Calculated properties

crystal & space group & method & magnetic moment [μB per atom] & expt. \\
\hline
Ti5CrMn4 & P4/mmm & DFT (r2SCAN) & 0.24 & - \\
Ca$_5$Si$_2$Bi$_2$ & No. 64 & r2SCAN+rVV10 & 0.00 & - \\
Ba$_6$SeS$_4$ & No. 63 & r2SCAN+rVV10 & 0.00 & - \\
SrLaMnO4 & Cmcm & r2SCAN+U & 0.57 & - \\
Cs$_2$KU$_2$S$_7$ & No. 63 & r2SCAN+rVV10 & 0.08 & - \\
Sr$_5$NbN$_4$F$_2$ & No. 38 & DFT (r2SCAN) & 0.00 & - \\
Ba7LaRh3 & R3m & r2SCAN+rVV10 & 0.01 & - \\
Sr13Ca2 & P-1 & DFT (r2SCAN) & 0.02 & - \\
NaLi$_3$U$_2$S$_6$ & No. 12 & DFT (r2SCAN) & 0.33 & - \\
Ba2SrZn2 & Cmmm & DFT (r2SCAN) & 0.00 & - \\
Ba$_2$As & No. 225 & r2SCAN+rVV10 & 0.00 & - \\
CaCu5-type LaCo$_5$ & No. 191 & DFT (r2SCAN) & 1.32 & net moment = 1.41 μB/atom (at 4.2 K, by magnetisation measurements) \\
AcNiIrO6 & P312 & r2SCAN+U & 0.00 & - \\
La7TcCl12 & R-3 & r2SCAN+rVV10 & 0.00 & - \\
covellite CuS & - & hybrid DFT (HSE06) & 0.00 & - \\
Li$_2$CeBiSe$_4$ & No. 10 & DFT (r2SCAN) & 0.00 & - \\